Simulation summary

When MgS (Fm-3m) is measured, the formation enthalpy is -345 kJ/mol (298 K, thermochemical tables). When MgS (F-43m) is calculated with r2SCAN+rVV10, the E_f is -1.69 eV atom⁻¹. When Cd2MgAsClI2 (No. 6) is calculated with PBEsol, the calculated Eg is 1.00 eV. When Sn2Ir (No. 140) is calculated with PET-OMat-S (machine-learned potential), the E_f is -0.22 eV atom⁻¹. When InBaAs (No. 156) is calculated with LDA, the E_f is -0.76 eV atom⁻¹.